First-principles data

## Al3P2Sb (Imm2)
HSE06 hybrid DFT results
computed widest gap near the Fermi level: 1.381 eV
computed gap between filled and empty levels: 1.381 eV

## ThRhSb (F-43m), Se substituting for Sb, 1 in 8
mBJ results
computed widest gap near the Fermi level: 0.501 eV
computed gap between filled and empty levels: 0.000 eV

## Ba2BiTaO6 (C2/m), Ru substituting for Ta, 1 in 4
HSE06 hybrid DFT results
computed widest gap near the Fermi level: 1.742 eV
computed gap between filled and empty levels: 1.742 eV
net spin moment of the cell: 3 μB
largest spin moment on one atom: 1.904 μB
experimental value: Ba2BiTaO6 (R-3): band gap 3.2 eV (film, 40 nm, optical absorption)

## tetragonal ordered AlP0.25As0.75 (I-42m), neutral Al on the P site, 64-atom supercell
DD-r2SCANH results
remark: doubtful
computed widest gap near the Fermi level: 0.570 eV
computed gap between filled and empty levels: 0.570 eV